Compound  Space group  Case  Method  Remark  Result  lab value
ordered W0.75Mo0.25  #129  -  r2SCAN+SOC  doubtful: it includes the strain energy of another functional's geometry  ΔHf 0.0 eV per atom  -
Fe3Zr2Si  #194  Hf_Zr defect, 8.33% Hf  GAM  -  electronic density of states near the Fermi level (within about 0.4 eV) 0.621 states/eV per atom; DOS spin polarization near EF -0.86 %; total spin moment ms of the cell 27.34 μB; largest single-site spin moment (m_max) 1.962 μB  -
ZrTeS4  #12  -  r2SCAN+D3(BJ)  -  ΔHf -0.9 eV per atom  -
ZnHg3Se2Te2  #6  V_Zn^0 defect, 32-atom cell, from the pure elements  r2SCAN  -  E_form 1.9 eV  -
pyrite-type PdN2  -  Cu_Pd defect, 1 in 16  vdW-DF2  doubtful  substitution energy 0.3 eV  -
ordered PbS0.5Te0.5 (11-20) surface  #160  12.8 Å film  LDA  doubtful: it includes the strain energy of another functional's geometry  specific surface energy 0.4 J/m2  -
HgCdBeS3  #156  -  MACE-MPA-0 (machine-learned potential)  -  second-order elastic constant C44 14.70 GPa; Hill-averaged Poisson ratio 0.363; vL (polycrystal) 3.949 km/s; transverse elastic wave velocity in the polycrystal 1.832 km/s; Debye temperature derived from elastic moduli 218.2 K  -
Sn3Cu4AgNi4  #8  Ga_Sn defect (next to 2 Ag, 6 Cu and 4 Ni), 1 in 9  r2SCAN  -  substitution energy -0.5 eV  -
SrCaNI  R-3m  (11-20) surface, 9.6 Å film  r2SCAN  -  VBM depth below vacuum 3.3 eV  -
Sn3Mg4 (100) surface  #71  4.9 Å film  HSEsol  doubtful: it includes the strain energy of another functional's geometry  specific surface energy 0.7 J/m2  -
InB3N4  P3m1  -  HSE06  doubtful  ΔHf -0.3 eV per atom  -
AuTi3C  #63  Ti_Au^0 defect, 30-atom cell  r2SCAN+SOC  -  electronic density of states near the Fermi level (within about 0.4 eV) 0.760 states/eV per atom  -
InNi2La (11-20) surface  #166  4.4 Å film  r2SCAN  -  mean NN distance 2.536 angstrom; film thickness t from the outermost nuclear positions 2.785 angstrom; shortest nearest-neighbor distance 2.436 angstrom  -
MgCaSbI  #166  -  r2SCAN+D3(BJ)  -  volume 33 Å^3/atom  -
VTaGe (100) surface  #129  5.4 Å film  PBEsol+DMFT  -  largest persistent d-electron local moment in the paramagnet 0.670 μB; instantaneous d-shell moment (maximum over sites) 2.092 μB; quasiparticle mass renormalization 1.327  -
TiSe2  #12  In_Ti defect, 1 in 12  rVV10  -  substitution energy 2.8 eV  -
AlGa2Sr2 (010) surface  #12  9.2 Å film  SOGGA  -  E_vac − EF 3.1 eV  -
Zn7Mg2Sr3 (100) surface  #12  9.3 Å film  r2SCAN+SOC  doubtful: it includes the strain energy of another functional's geometry  specific surface energy 0.7 J/m2  -
Zn3Ti9C2N  #164  -  LDA  doubtful: it includes the strain energy of another functional's geometry  mixing enthalpy with respect to Pm-3m Ti3ZnN and Pm-3m Ti3ZnC -2.104 meV/atom  -
Ba2SiO2S2 (010) surface  #11  12.1 Å film  PBEsol  -  VBM depth below vacuum 5.5 eV  -
AlGaPt2Sr  #119  -  r2SCAN+SOC  doubtful: it includes the strain energy of another functional's geometry  ΔHf -1.0 eV per atom  -
Al2GaIn3As2Sb4  #1  -  MS2  doubtful: it includes the strain energy of another functional's geometry  mixing enthalpy with respect to Cm Ga2AlAsSb2 and Cm In2AlAsSb2 -0.132 meV/atom  -
RbCsTeSe  #156  As_Te defect, 1 in 9  PBEsol  -  substitution energy 1.6 eV  -
MgCd2STe2  Imm2  (010) surface, 19.9 Å film  PBEsol  -  specific surface energy 0.3 J/m2  -
Nb3CN2  #36  V_Nb^0 defect (next to 1 C and 5 N), 24-atom cell, from the pure elements  vdW-DF3-opt1  doubtful: it includes the strain energy of another functional's geometry  E_form 3.4 eV  -
inverse Heusler GaCoMn2  -  -  r2SCAN  doubtful: the run may have ended in a false, metastable or unconverged electronic or spin state  net magnetization 2.0 μB per atom  saturation moment per atom 0.495 μB (polycrystal, 5 K, SQUID)
2H-SnS2  P-3m1  As substituting for S, 1 in 18  LDA  -  calculated widest band gap in the vicinity of the Fermi level 0.694 eV; calculated energy separation between the highest filled and lowest empty states 0.000 eV  SnS2 (P-3m1): band gap 2.22 eV (single crystal, n-type, grown by chlorine vapor transport)
NbWMo6  P4/mmm  neutral Nb-on-W antisite, 32-atom cell  r2SCAN  -  average outward displacement of the defect's nearest neighbors 0.017 angstrom; largest displacement of a host atom 0.017 angstrom  -
Mo2CeCSi2  #123  V_Ce^0 defect, 24-atom cell  optB88-vdW  -  electronic density of states near the Fermi level (within about 0.4 eV) 0.703 states/eV per atom  -
Mo3WSe6Te2  #6  V_Te^0 defect (next to 2 Mo and 1 W), 24-atom cell  r2SCAN+rVV10  -  average outward displacement of the defect's nearest neighbors -0.091 angstrom; largest displacement of a host atom 0.111 angstrom  -
Al6W2Ta3  #65  -  r2SCAN  -  mass density 10.21 g/cm³; mean NN distance 2.631 angstrom; lattice parameter a 4.435 angstrom; lattice parameter b 28.42 angstrom; length of lattice vector c 2.768 angstrom; average nearest-neighbor distance around Ta (CN = 13) 2.885 angstrom  -
NbTeI3  #13  2D sheet, 1 layer  LDA  -  E_vac − E_CBM 4.7 eV  -